DFT results

Crystal	Symmetry	System	Method	Calculated smallest direct gap [eV]	experiment
GaAl$_2$N$_3$	P3m1	-	GW (G₀W₀@PBE)	4.432	GaAl2N3 (alloy, P63mc): band gap = 4.87 eV (film, optical transmittance and reflectance)
cubic Rb2NaRhF6	Fm-3m	cell parameters taken from K2NaRhF6	GW (G₀W₀@PBE)	5.716	-
aluminum nitride (AlN)	-	P = 4.5 GPa	PBE+D3(BJ)	4.362	AlN (wurtzite, P63mc) at ambient pressure: band gap = 6.3 eV (298 K)
tetragonal platinum(II) sulfide	-	uniaxial [001] strain of +0.5%	GLLB-SC	1.272	unstrained PtS (P42/mmc): band gap = 0.64 eV (thermal gap)